Computed values

MACE-MPA-0 (machine-learned potential) run on GaAl5N3P3 (space group Cm, #8), (001) in-plane biaxial strain of -1% finished: energy relative to the unstrained cell = 1.417 meV/atom, mean in-plane stress, positive in tension = -1.510 GPa
optB86b-vdW run on ReLi2Cl6 (space group R-3, #148) (remark: not the ground state) finished: magnetic moment = 0.3 μB/atom
DFT (PBE) run on NaLiS2 (space group P-3m1, #164) (remark: doubtful: it includes the strain energy of another functional's geometry) finished: formation energy = -0.9 eV/atom
DFT (PBE) run on CdIn4As4Se (space group R3m, #160) finished: density = 5.319 g/cm³, mean distance to the nearest neighbour = 2.663 Å, lattice constant a = 4.377 Å, lattice constant c = 53.66 Å, mean distance from the Se site to its 4 nearest neighbours = 2.709 Å
PET-OMat-S (machine-learned potential) run on VTaTiC3 (space group P3m1, #156) finished: formation energy = -0.7 eV/atom
DFT (r2SCAN) run on RuNiAl2 (space group P4/mmm, #123), (001) in-plane biaxial strain of -3% finished: density of states within about 0.2 eV of the Fermi level = 0.329 states/eV per atom, mean Fermi velocity = 5.693 10⁵ m/s
rev-vdW-DF2 run on TlBiMo2O6 (space group Pmm2, #25) finished: volume = 13 Å³/atom
DFT (r2SCAN) run on Mg3Zn2Cd3S8 (space group Pm, #6) finished: theoretical smallest direct gap = 2.427 eV
GFN1-xTB (tight binding) run on Sn5Si7 (space group Cm, #8), (001) in-plane biaxial strain of +2% finished: energy relative to the unstrained cell = 7.205 meV/atom, mean in-plane stress, positive in tension = 2.239 GPa
optB86b-vdW run on Sc4C2Ge (space group R3m, #160) (remark: doubtful: it includes the strain energy of another functional's geometry) finished: formation energy = -0.3 eV/atom
DFT (LDA) run on As (space group Pm-3m) finished: density of states within about 0.2 eV of the Fermi level = 0.416 states/eV per atom, mean Fermi velocity = 16.22 10⁵ m/s, shear modulus (Hill average) = 41.31 GPa, Young's modulus (Hill average) = 107.3 GPa, elastic constant C11 = 203.7 GPa, elastic constant C12 = 31.19 GPa [observed: As (R-3m): Young's modulus 39 GPa]
DFT (PBE) run on TaNbO5 (space group Pmc21), +1.5% uniaxial strain along [010], other dimensions held finished: mean distance to the nearest neighbour = 1.864 Å, shortest distance from Ta to its first shell of neighbours = 1.822 Å, longest distance from Ta to its first shell of neighbours = 2.083 Å
non-SCC DFTB (tight binding) run on cubic Si3N4 finished: energy relative to the P31c structure = 724.3 meV/atom
DFT (PBEsol) run on Zr2Rh4AlSb (space group R-3m, #166), (0001) in-plane biaxial strain of -2% finished: volume = 16 Å³/atom
rVV10 run on TaSnS4 (space group P-6m2) finished: lowest optical phonon at the zone centre (negative if imaginary) = -57.38 cm⁻¹
vdW-DF-cx run on MoSn4S10 (space group P-3m1, #164), under 2 GPa finished: volume = 20 Å³/atom
DFT (PBEsol) run on Li2BaTa2O7 (space group I4/mmm) finished: volume = 12 Å³/atom
PET-OMat-S (machine-learned potential) run on delafossite CuInO2, (0001) in-plane biaxial strain of -2% finished: volume = 14 Å³/atom [observed: unstrained CuInO2 (R-3m): volume 13.60 Å³/atom (diffraction)]
DFT (PBE) run on C3Si5 (space group Amm2, #38) (remark: doubtful: it includes the strain energy of another functional's geometry) finished: formation energy = 0.5 eV/atom
DFT (r2SCAN) run on CdZn9 (space group Amm2), +1.5% biaxial strain in the (001) plane finished: longest distance from Zn to its first shell of neighbours = 3.050 Å, strain normal to the (001) plane = -1.668 %
DFT (PBEsol) run on Cu8O3S (space group P-42m, #111), +2% uniaxial deformation along [110] finished: mean transverse strain = -1.037 %
revPBE run on RbOH (space group Cmcm, #63), (001) in-plane biaxial strain of -1% (remark: doubtful: it relaxed to a cell whose proportions differ from the given one's by over 8%) finished: volume = 21 Å³/atom
DFT (LDA) run on TaGeC2 (space group P3m1, #156), P3m1 ordering, 12% unlike pairs finished: volume = 13 Å³/atom
DFT (LDA) run on SrPbSnTiO6 (space group I-4, #82), (100) in-plane biaxial strain of +0.75% (remark: doubtful) finished: electron effective mass = 0.62 m_e
DFT (PBE) run on Zr2As3PS12 (space group Pm), +1.5% shear strain between [001] and [010] (remark: without LO-TO splitting) finished: highest zone-center phonon = 607 cm-1
DFT (LDA) run on Ge3Si5 (space group Amm2, #38), (001) in-plane biaxial strain of +4.5% finished: volume = 21 Å³/atom
PET-OMat-S (machine-learned potential) run on Fe3GaBi (space group R-3m, #166) finished: bulk modulus = 87 GPa
PET-MAD-S 1.6 (machine-learned potential) run on InYAl4N6 (space group P3m1, #156) finished: lowest optical phonon at the zone centre (negative if imaginary) = 41.81 cm⁻¹
DFT (PBE) run on WMoS2Te2, atomically thin sheet, in-plane ε_xx = ε_yy = +1% (remark: doubtful) finished: electron affinity = 4.9 eV
DFT (PBEsol) run on Mg2ZnO3 (space group Immm, #71), (010) in-plane biaxial strain of -1.6% finished: volume = 9 Å³/atom
rVV10 run on WTa3Se5Te3 (space group P3m1, #156) finished: volume = 24 Å³/atom
SCC-DFTB (tight binding) run on Ag (space group Fm-3m) finished: density of states within about 0.2 eV of the Fermi level = 0.337 states/eV per atom, mean Fermi velocity = 11.67 10⁵ m/s